DFT results

compound; symmetry; case; method; remark; result; lab value
Zr3Nb2Si3C; Ama2; -; r2SCAN meta-GGA; -; V/N 16 Å³/atom; -
Li2LaO2(OH); P2_1/m; -; r2SCAN meta-GGA; -; formation enthalpy -2.4 eV/atom; -
KAcSn2O6; Cm; -; r2SCAN meta-GGA; -; "density ρ 7.34 g/cm³; E_compound − E_competing phases -4 meV atom⁻¹; energy of cohesion 5.15 eV/atom"; -
KGeAs; P6_3mc; -; r2SCAN meta-GGA; -; "density ρ 3.79 g/cm³; E_compound − E_competing phases 34 meV atom⁻¹; energy of cohesion 2.93 eV/atom"; -
FeRuP8; C2; -; r2SCAN meta-GGA; -; average electron effective mass 0.53 mₑ; -
Li4CdP2; R3m; -; r²SCAN+rVV10 with independent particles and r²SCAN+rVV10's gap; -; "independent-particle electronic dielectric constant 8.65; polarization anisotropy of the absorption onset 0.14 eV"; -
Ba2HgAs2; Pmma; -; r²SCAN+rVV10; -; V/N 33 Å³/atom; -
CaBi2Te4; R-3m; -; r²SCAN+rVV10; -; formation enthalpy -0.7 eV/atom; -
ThZr(CN2)N2; R3m; -; r2SCAN meta-GGA; -; formation enthalpy -1.3 eV/atom; -
Li5Si; P6/mmm; -; r2SCAN meta-GGA; -; V/N 16 Å³/atom; -
Ca4IrN3; P2_1/m; -; r²SCAN+rVV10; -; ratio of the highest to the intermediate plasma energy ħω_p 20.0; -
γ-GeSe; P6_3mc; -; r²SCAN+rVV10; -; V/N 24 Å³/atom; GeSe (Pnma): volume 22.57 Å³/atom (diffraction)
CaIn2P2; P6_3/mmc; start: r²SCAN; GW (G₀W₀@r²SCAN); -; calculated E_gap 1.3 eV; -
HfSeS2; P-1; -; a calculation of effective masses (r²SCAN on HSE06+D3's structure, without spin-orbit coupling); -; "lowest hole effective mass in any crystal direction 0.45 mₑ; hole effective mass in the heaviest direction 3.40 mₑ; separation ΔE between the top valence band and the next lower band at the hole band edge 0.18 eV; minimum energy separation to the next conduction band for states near the CBM 0.06 eV; minimum splitting between the top two valence bands near the VBM 0.02 eV; energy separation between the CBM and the opposite-spin conduction band edge 0.00 eV"; -
Tl2In2Te3; R-3m; element: Te; r²SCAN, with a core hole; -; "site-averaged tellurium 3d5/2 XPS binding energy calculated with a core hole 573.00 eV; site-to-site spread in Te 3d5/2 binding energy (max − min) 1.43 eV"; -
LiPt2Cu; P2/m; -; r2SCAN meta-GGA; -; formation enthalpy -0.4 eV/atom; -
InSb2O6; P-31m; -; DFT (PBEsol); -; formation enthalpy -1.4 eV/atom; -
BaMn2Sb2; I4/mmm; -; r²SCAN+rVV10; -; "conduction-band density of states effective mass 0.63 mₑ; electron effective mass in the lightest direction 0.27 mₑ; effective electron mass mn* in the direction of largest mass 0.97 mₑ; interband spacing to the next-higher band at the electron band edge 0.40 eV; DOS effective mass md* for holes 2.06 mₑ; lowest hole effective mass in any crystal direction 0.37 mₑ"; -
KFeS2; C2/c; -; r2SCAN meta-GGA; -; "density ρ 2.64 g/cm³; E_compound − E_competing phases -62 meV atom⁻¹; energy of cohesion 3.90 eV/atom"; density 2.56 g/cm³
LiBaP; P63/mmc; -; HSE06 hybrid DFT; -; V/N 25 Å³/atom; -
Zr2CN; P4/mmm; -; phonons alone in r²SCAN, at 300 K; -; electron mean free path λ at 300 K (r2SCAN) 8.6 nm; -
CaPtO3; Cmcm; -; r2SCAN meta-GGA; -; "density ρ 8.23 g/cm³; E_compound − E_competing phases -16 meV atom⁻¹; energy of cohesion 5.05 eV/atom"; -
LaAcO2F2; P-4m2; -; HSE06 hybrid DFT; -; calculated E_gap 6.0 eV; -
AgBiHgI6; R3; -; HSE06 with spin-orbit coupling; -; "HSE06 band gap including spin-orbit coupling 1.74 eV; VBM spin splitting (HSE06) 1 meV; HSE06 valence-band-edge Rashba constant 0.03 eV Å; spin splitting at the bottom of the conduction band with the HSE06 hybrid functional 368 meV; valence-band-edge valley splitting calculated with HSE06 0.000 meV; direct–fundamental bandgap difference ΔEg in HSE06 with SOC 0.14 eV"; -
KHoTi2O6; Pmn21; -; r2SCAN meta-GGA; without LO-TO splitting; ω_max(Γ) 798 1/cm; -
ThBeAlSi2; P3m1; -; r2SCAN meta-GGA; -; formation enthalpy -0.3 eV/atom; -
Ti2GeC MAX phase; -; -; PBEsol, fully quasi-harmonic; -; direction-averaged CLTE (PBEsol, full QHA, T = 300 K) 8.0 ppm/K; linear thermal expansion coefficient 8.6 10⁻⁶/K (211 MAX phase, along c, high-temperature diffraction)
cubic SrGeO3; -; -; r²SCAN, averaged at 300 K; -; average hole effective mass 1.72 mₑ; -
TaO2(ClO2); P2_1; -; DFT (PBE); -; magnetic moment per atom 0.0 μB per atom; -
ScNiSn; Pnma; -; r²SCAN+rVV10; -; calculated E_gap 0.0 eV; -
β-In2Se3; R-3m; -; r²SCAN+rVV10; -; V/N 25 Å³/atom; volume 27.85 Å³/atom (diffraction)
La2MgTiO6; Pmma; -; r2SCAN meta-GGA; without LO-TO splitting; ω_max(Γ) 738 1/cm; La2MgTiO6 (P21/c): highest zone-centre phonon 722.2 cm⁻¹ (powder, Raman)